Calculated properties

- h-scandium(III) nitride (No. 194): optB88-vdW volume 14 Å³/atom; vs experimental value: ScN (Fm-3m): volume 10.94 Å³/atom (diffraction)
- tungsten molybdenum oxide WMoO6 (No. 38): PBEsol conduction-band effective mass 0.45 m0
- indium gallium oxide In3GaO6 (No. 146), -2% biaxial strain in the (0001) plane: PBE calculated electronic band gap 1.3 eV
- SnCSi6 (No. 160): PBE lowest zone-center optical phonon frequency (negative if imaginary) 100.9 cm-1
- magnesium zinc oxide MgZnO2 (No. 156), +0.5% biaxial strain in the (0001) plane: PBEsol volume 12 Å³/atom
- intermetallic Co2FeAl (No. 225): SevenNet-0 (machine-learned potential) vL (polycrystal) 6.096 km/s, shear sound speed (polycrystalline) 2.921 km/s, ΘD (elastic) 431.9 K
- IrCu (R-3m), started as CuPt type: RPBE N(E) within ~0.2 eV of EF 1.254 states/eV per atom, avg. Fermi velocity vF 3.353 10⁵ m/s
- intermetallic NiCu2Zn (No. 123), -1.6% biaxial strain in the (001) plane: CHGNet 0.3.0 (machine-learned potential) strain energy per atom 2.694 meV/atom, average in-plane normal stress (+ tensile, − compressive) -2.482 GPa
- tetragonal perovskite lead(II) titanate, +0.8% biaxial strain in the (001) plane: PBE calculated direct gap Eg,dir 2.053 eV
- Cs2LiSbCl6 (P4/mmm), on the lattice of Cs2LiSbBr6: HSE06 calculated electronic band gap 1.1 eV
- SnWO5 (I4mm), at 3 GPa: PBE relative volume change -2.780 %
- Sn3SiO8 (No. 65), at 10 GPa: PBE volume 11 Å³/atom
- Ga3AlAs4 (Pmm2), -2% biaxial strain in the (100) plane: GFN1-xTB (tight binding) strain energy per atom 6.578 meV/atom, average in-plane normal stress (+ tensile, − compressive) -2.305 GPa
- NaZn2 (Fd-3m), at 2.5 GPa: revPBE (remark: doubtful) N(E) within ~0.2 eV of EF 0.302 states/eV per atom
- hafnium niobium titanium oxide HfNbTi2O8 (No. 35), +1% uniaxial strain along [100]: PBEsol unit-cell parameter a 6.685 Å, lattice parameter b 6.695 Å, unit-cell edge length c 6.057 Å, density 6.066 g/cm³, nearest-neighbor distance averaged over all atoms 1.980 Å, shortest O nearest-neighbour distance 1.938 Å
- β′-CuZn: LDA volume 12 Å³/atom; vs experimental value: volume 12.77 Å³/atom (diffraction)